1. AlB2-type HfB2 (P6/mmm): DFT (r2SCAN) compression modulus 262 GPa; vs experiment: bulk modulus 282 GPa (powder, radial X-ray diffraction under pressure)
2. tetragonal Mg2Cd3S4Te (I-4m2): PET-OMat-S (machine-learned potential) Voigt–Reuss–Hill shear modulus 16.19 GPa, E_Hill 43.75 GPa, C11 78.93 GPa, C12 29.31 GPa, C13 41.71 GPa, C33 58.70 GPa